Simulation summary

crystal & symmetry & system & functional & remark & result & lab value \\
\hline
beta-MoGe2 & I4/mmm & - & GGA-PBEsol & without LO-TO splitting & ω_max(Γ) 264 cm^-1 & - \\
ordered Si0.625Ge0.375 & P-43m & biaxially strained by +2.4% in the (111) plane, cell otherwise fixed & revPBE & - & computed E_g (direct) 0.560 eV & - \\
h-boron nitride & - & -1.5% biaxial strain parallel to (0001) & GFN1-xTB (tight binding) & doubtful & directionally averaged hole effective mass (harmonic mean) 1.215 m_e & - \\
ScCdInO4 & R3m & -3% biaxial strain in the (11-20) plane & GGA-PBEsol & - & mean in-plane stress (negative in compression) -4.681 GPa & - \\
Hg2SeTe & P3m1 & - & GGA-PBE & - & lowest zone-center optical phonon frequency (negative if imaginary) 16.71 cm^-1 & - \\
Ca2Mg4SbBi3 & Cm & - & DFT-LDA & - & directionally averaged hole effective mass (harmonic mean) 0.150 m_e & - \\
InGa6Sb7 & Imm2 & uniaxial strain ε = +1.5% along [010] & GGA-PBEsol & - & E_strain 1.501 meV atom⁻¹; uniaxial normal stress (compression negative) 1.129 GPa & - \\
CsCl-type CoSi & Pm-3m & - & GGA-PBEsol & without LO-TO splitting & ω_max(Γ) 283 cm^-1 & CoSi (P213): highest zone-centre phonon = 420 cm⁻¹ (single crystal, infrared reflectivity) \\